With RPBE, we obtain for cubic MoW3 [Fm-3m, no. 225] an atomic volume of 16.1 Å³ per atom.
Calculations on Li2CaSi2O6 [R-3] with DFT-LDA yield an atomic volume of 11.2 Å³ per atom.
Calculations on tetragonal KCuTiN2 [P-4m2, no. 115] (+0.5% (001) biaxial strain) with GGA-PBEsol yield an atomic volume of 15.7 Å³ per atom.
In experiments on unstrained K4ZnP2 (R-3m), the volume is 34.53 Å³/atom (diffraction). Calculations on rhombohedral K4ZnP2 [R-3m, no. 166] (+0.5% (0001) biaxial strain) with SevenNet-l3i5 (machine-learned potential) yield an atomic volume of 35.2 Å³ per atom.
Calculations on La2ScAlO6 [I4/m] (-1% uniaxial strain along [100]) with GGA-PBEsol yield an atomic volume of 11.8 Å³ per atom.
With rigid-ion Morse (force field), we obtain for tetragonal BaSr2Ge3O9 [P4/mmm, no. 123] (+4.5% (110) biaxial strain) an atomic volume of 12.3 Å³ per atom.
Calculations on monoclinic BiSb3SeTe5 [Cm, no. 8] (-4.5% (100) biaxial strain) with SevenNet-0+D3(BJ) (machine-learned potential) yield an atomic volume of 29.9 Å³ per atom.
Calculations on monoclinic CdZn5S3Se3 [Cm, no. 8] with Stillinger-Weber (force field) yield an atomic volume of 22.2 Å³ per atom.